Simulation summary

Formula	Space group	System	Functional	Mean atomic volume [Å^3/atom]	measured
Mg<sub>7</sub>Tl	P-6m2, hexagonal	-	LDA	21.8	-
TaPt<sub>2</sub>Se<sub>3</sub>Te<sub>3</sub>	Cm, monoclinic	at 2 GPa	HSE06+D3(BJ)	21.9	-
Ba<sub>5</sub>YC<sub>6</sub>	C2/m, monoclinic	at 3 GPa	MACE-MPA-0 (machine-learned potential)	23.0	-
Mg<sub>2</sub>BeZn<sub>2</sub>Te<sub>5</sub>	I-4m2, tetragonal	-	PBEsol	28.7	-
HfZr<sub>3</sub>Mo<sub>2</sub>Si<sub>4</sub>	Amm2, orthorhombic	-2% (001) biaxial strain	PBEsol	16.2	-
lanthanum stannate	Fd-3m, cubic	uniaxially strained by -3% along [110]	PBEsol	13.7	-
Sn<sub>4</sub>ZnTe<sub>5</sub>	R-3m, rhombohedral	-	r2SCAN	30.4	-
KNiO<sub>6</sub>I	P312, trigonal	-	vdW-DF-C09	14.6	-
ScPt<sub>5</sub>Sb	P4/mmm, tetragonal	-	r2SCAN	17.3	-
Zr3TiBi4	P3m1	-	vdW-DF3-opt1	25.4	-
ZnSnSeTe	P3m1, trigonal	-	r2SCAN+rVV10	29.3	-
arsenic monoxide	C2/c, monoclinic	at 3 GPa	r2SCAN+D3(BJ)	15.5	-
CeCoNiP2	P4/nmm	-	PBEsol	14.1	-
vanadium pentafluoride	P4/n, tetragonal	-	rev-vdW-DF2	13.8	VF5 (Pnma): volume 14.16 Å³/atom (diffraction)
hexagonal-diamond Ge	P63/mmc	-	Tersoff (force field)	22.6	Ge (Fd-3m): volume 22.64 Å³/atom (298 K, diffraction)
gallium sesquisulfide	I4<sub>1</sub>md, tetragonal	uniaxially strained by -1% along [001]	PBEsol	24.1	unstrained Ga2S3 (Cc): volume 21.34 Å³/atom (294 K, diffraction)
SrBiF<sub>5</sub>	Immm, orthorhombic	-	PET-MAD-S 1.6 (machine-learned potential)	21.2	-
cobalt metagermanate	R32, rhombohedral	-	r2SCAN	9.7	CoGeO3 (C2/c): volume 11.11 Å³/atom (diffraction)
Nb<sub>3</sub>Ni<sub>4</sub>	I4/mmm, tetragonal	-	r2SCAN	13.8	-
Cs<sub>3</sub>AsF<sub>6</sub>	Fm-3m, cubic	-	PBEsol	22.3	-
RuSn<sub>2</sub>	I4/mcm, tetragonal	-	vdW-DF-cx	19.3	volume 19.37 Å³/atom (diffraction)
CsLiOsO<sub>4</sub>	I-4, tetragonal	-	r2SCAN	21.2	-
Al<sub>2</sub>Ga<sub>2</sub>S<sub>5</sub>Se	C2, monoclinic	-0.75% (001) biaxial strain	SevenNet-l3i5 (machine-learned potential)	18.5	-
zinc telluride	P6<sub>3</sub>mc, hexagonal	+2% (0001) biaxial strain	r2SCAN	29.4	unstrained ZnTe (F-43m): volume 28.22 Å³/atom (diffraction)